With HSE06 hybrid DFT, we obtain for AlBe₂PSe₂ (Cmc2₁, No. 36) a calculated band gap of 3.18 eV.
With r2SCAN meta-GGA, we obtain for Sn₃HfO₈ (Pmmm, No. 47) (temperature: 300, grain: 20) a κ_ph ∥ c (300 K, BTE, r2SCAN) of 44.36 W/(m·K).
With Boltzmann equation in PET-MAD, on a structure that the potential relaxed and DFT didn't, we obtain for HgCuRbSiTe₄ (P3₁, No. 144) (temperature: 300) a κ_C/(κ_P + κ_C) at 300 K (phonon BTE, ML potential) of 37.04 %, a four-phonon scattering rate normalized to the total rate for heat-carrying phonons at 300 K (BTE with MLP force constants) of 14.6 %, a phonon mean free path at 50% cumulative lattice thermal conductivity at 300 K (BTE, machine-learning potential) of 25.7 nm, an aa component of the lattice thermal conductivity tensor at 300 K (phonon Boltzmann equation, ML interatomic potential) of 0.38 W/(m·K), a κ_lat along the b axis at 300 K from the phonon Boltzmann equation with a machine-learned potential of 0.38 W/(m·K) and a lattice thermal conductivity κ_L in the c direction at 300 K from the phonon BTE with a machine learning interatomic potential of 0.39 W/(m·K).
Calculations on TcPaGe (P4/nmm, No. 129) with r2SCAN, from the Fermi surface yield an average plasma frequency of 2.85 eV.
With r2SCAN+rVV10, we obtain for OsW2Te4 (P-1) (temperature: 300) a largest principal value of the r2SCAN BTE lattice thermal conductivity tensor at 300 K of 6.78 W/(m·K), a r2SCAN-BTE orientationally averaged lattice thermal conductivity at 300 K in the isotopically pure limit of 6.42 W/(m·K), a fractional four-phonon contribution to the inverse lifetime of heat-carrying phonons at 300 K from Boltzmann transport theory at the r2SCAN level of 1.8 %, a cutoff MFP giving half of the total lattice thermal conductivity at 300 K by the BTE with the r2SCAN meta-GGA of 129.6 nm, a lattice thermal conductivity along the a axis at 300 K from the Boltzmann transport equation with r2SCAN of 6.42 W/(m·K) and a κ_ph(300 K) parallel to b from the Peierls–Boltzmann equation at the r²SCAN level of 6.32 W/(m·K).
Calculations on Ga₃CoNa₄O₈(112̄6) surface (R3̄m, No. 166) (non-spin-polarized) with r2SCAN+rVV10 yield an E_surf of 1.41 J m⁻².
With r2SCAN meta-GGA, we obtain for NbTi₂B₆ (P6/mmm, No. 191) a minimum over directions of the r2SCAN phonon-limited resistivity ρ at 300 K of 6.70 micro-ohm cm.
Calculations on Zr₂YN₃(011̄2) surface (P3̄m1, No. 164) with r2SCAN meta-GGA yield a workfunction of 1.81 eV.
Calculations on ordered CdTe₀.₅Se₀.₅ (P4̄m2, No. 115) with QSGW with the vertex yield a vertex-corrected QSGW band gap of 1.81 eV and a smallest direct gap in vertex-corrected quasiparticle self-consistent GW of 1.81 eV.
With r2SCAN meta-GGA, we obtain for boron subarsenide (B₆As) a calculated band gap of 2.86 eV. In experiments on it, the band gap is 3.47 eV (0 K, photoluminescence at 8-294 K).
With r2SCAN meta-GGA, we obtain for VCrON (Pmm2, No. 25) a shear modulus of 130 GPa and an E-modulus of 326 GPa.
With r2SCAN+rVV10, we obtain for Pr₃CaTe₄ (Pm3̄m, No. 221) a transparency bandwidth above the lowest plasmon energy of 0.00 eV, a width of the spectral range with hyperbolic behavior of 0.00 eV, a CIELAB chroma C*_ab of 24, a CIELAB lightness of 37, a color coordinate a* of 14 and a b* color value (+ yellow, − blue) of -20.
With r2SCAN+rVV10, we obtain for BaSn2F6·H2O (P-1) a theoretical density of 4.66 g/cm³, an energy above the convex hull of competing phases of 20 meV atom⁻¹ and a cohesion energy of 4.38 eV per atom.
With Boltzmann equation in PET-MAD, on a structure that the potential relaxed and DFT didn't, we obtain for scandium aluminate (Pnma, No. 62) (temperature: 300) a κ_C/(κ_P + κ_C) at 300 K (phonon BTE, ML potential) of 5.85 %, a four-phonon scattering rate normalized to the total rate for heat-carrying phonons at 300 K (BTE with MLP force constants) of 4.9 %, a phonon mean free path at 50% cumulative lattice thermal conductivity at 300 K (BTE, machine-learning potential) of 38.1 nm, an aa component of the lattice thermal conductivity tensor at 300 K (phonon Boltzmann equation, ML interatomic potential) of 11.50 W/(m·K), a κ_lat along the b axis at 300 K from the phonon Boltzmann equation with a machine-learned potential of 11.11 W/(m·K) and a lattice thermal conductivity κ_L in the c direction at 300 K from the phonon BTE with a machine learning interatomic potential of 13.05 W/(m·K).
Calculations on ordered CdSe₀.₂S₀.₈ (R3m, No. 160) with r2SCAN+rVV10 yield a bulk modulus of 61 GPa.
Calculations on Sn₂HfS₄(4 0 1̄) surface (C2/m, No. 12) with r2SCAN+rVV10 yield an E_surf of 0.22 J m⁻².
Calculations on anti-K2NiF4-type K₄OBr₂ with r2SCAN+rVV10 yield a theoretical density of 2.60 g/cm³, an energy above the convex hull of competing phases of 2 meV atom⁻¹ and a cohesion energy of 3.01 eV per atom.
Calculations on ordered Mg₀.₁₂₅Zn₀.₈₇₅O (P3m1, No. 156) with Boltzmann equation in the hybrid HSE06 yield a max-to-min anisotropy ratio of the phonon thermal conductivity at 300 K from HSE06 BTE calculations of 1.11, a smallest eigenvalue of κ_lat (HSE06, phonon BTE, T = 300 K) of 33.28 W/(m·K), a phonon ⟨Γ/ω⟩ at 300 K (HSE06, BTE) of 0.90 %, a HSE06-BTE ⟨κ_l⟩ at 300 K of 34.55 W/(m·K) and a κ_l,avg (HSE06, T = 300 K, grain size 20 nm) of 6.3 W/(m·K).
With r2SCAN meta-GGA, we obtain for rhombohedral LAO (temperature: 300) a largest principal value of the r2SCAN BTE lattice thermal conductivity tensor at 300 K of 11.24 W/(m·K), a r2SCAN-BTE orientationally averaged lattice thermal conductivity at 300 K in the isotopically pure limit of 10.03 W/(m·K), a fractional four-phonon contribution to the inverse lifetime of heat-carrying phonons at 300 K from Boltzmann transport theory at the r2SCAN level of 10.1 %, a cutoff MFP giving half of the total lattice thermal conductivity at 300 K by the BTE with the r2SCAN meta-GGA of 4.2 nm, a lattice thermal conductivity along the a axis at 300 K from the Boltzmann transport equation with r2SCAN of 9.41 W/(m·K) and a κ_ph(300 K) parallel to b from the Peierls–Boltzmann equation at the r²SCAN level of 9.41 W/(m·K). Experimentally, it has a thermal conductivity of 9 W/(m K) (295 K).
With r2SCAN meta-GGA, we obtain for SnPb₂In₈ (C2/m, No. 12) a magnetic moment of 0.00 μB per atom.
Calculations on Pd₃NiLi₈Si₄ (P4̄3m, No. 215) with r2SCAN meta-GGA yield a shear modulus of 50 GPa and an E-modulus of 126 GPa.
Calculations on AcNaS₂(0001) surface (R3̄m, No. 166) with r2SCAN+rVV10 yield an E_surf of 0.49 J m⁻².
Calculations on Bi₅NiSrLi₃ (P4/nmm, No. 129) with r2SCAN+rVV10 yield a theoretical density of 7.76 g/cm³, an energy above the convex hull of competing phases of 145 meV atom⁻¹, a cohesion energy of 2.77 eV per atom and a N(E_F) of 0.38 per eV per atom.
With r2SCAN+rVV10, we obtain for ordered BeTe₀.₈Se₀.₂ (I4̄, No. 82) a theoretical density of 4.96 g/cm³, an energy above the convex hull of competing phases of 17 meV atom⁻¹ and a cohesion energy of 3.76 eV per atom.
With r2SCAN+rVV10, we obtain for Sn₃Lu₅O (P6₃/mcm, No. 193) a theoretical density of 10.43 g/cm³, an energy above the convex hull of competing phases of 15 meV atom⁻¹, a cohesion energy of 5.37 eV per atom and a N(E_F) of 0.30 per eV per atom.
With r2SCAN+rVV10, we obtain for the (010) surface of SO2Cl2 (Fdd2) an E_surf of 0.12 J m⁻².
Calculations on Al₃Ga₂Cu₅O₁₀ (R3̄m, No. 166) with r2SCAN meta-GGA yield an optical dielectric constant of 5.34, a minimum optical phonon frequency at q = 0 of 29 1/cm, an ω_max(Γ) with LO–TO splitting of 858 1/cm and a mean infrared-active phonon frequency of 470 1/cm.
Calculations on lanthanum vanadate (I4₁/amd, No. 141) (temperature: 300) with Boltzmann equation in PET-MAD, on a structure that the potential relaxed and DFT didn't yield a mean phonon thermal conductivity κ_ph at 300 K from the Peierls-Boltzmann equation with a learned interatomic potential of 7.26 W/(m·K), a κ_L along the highest-κ_L direction (BTE, MLIP, 300 K) of 10.22 W/(m·K), a smallest principal value of the MLIP-based BTE lattice thermal conductivity tensor at 300 K of 5.78 W/(m·K), an anisotropy factor κ_lat(max)/κ_lat(min) at T = 300 K from the BTE with MLIP force constants of 1.77, a κ_L,avg (300 K, isotopically pure, BTE, MLIP) of 7.27 W/(m·K) and an average phonon linewidth as a percentage of frequency at 300 K from a BTE calculation with a machine learning potential (MLP) of 2.01 %.
With r2SCAN+rVV10, we obtain for NaInBi (P4/nmm) an ω_p,mid/ω_p,max (principal values) of 1, a solar absorption efficiency of a flat surface of 52 %, a light transmittance τ_v of a layer of thickness 10 nm under daylight illumination of 38 %, a plasmonic quality factor −ε_1/ε_2 at 1550 nm of 2.60, a reflectance R at λ = 1550 nm of 68 % and a polarization contrast in reflectance at 1550 nm of 66 points.
With r2SCANh, we obtain for NbMgLiO₄ (Imma, No. 74) (remark: without LO-TO splitting) a maximum zone-center phonon frequency (no LO-TO splitting) of 735 1/cm.
With r2SCAN meta-GGA, we obtain for Al₃Mg₃B₁₀O (R3m, No. 160) a theoretical density of 3.07 g/cm³, an energy above the convex hull of competing phases of 31 meV atom⁻¹, a cohesion energy of 5.21 eV per atom and a N(E_F) of 0.06 per eV per atom.
With r2SCAN, of the electrons alone, at long wavelengths, we obtain for ordered Sc₀.₂₅Al₀.₇₅N (Pmn2₁, No. 31) a linear birefringence of 0.039 and a refractive index of 2.193.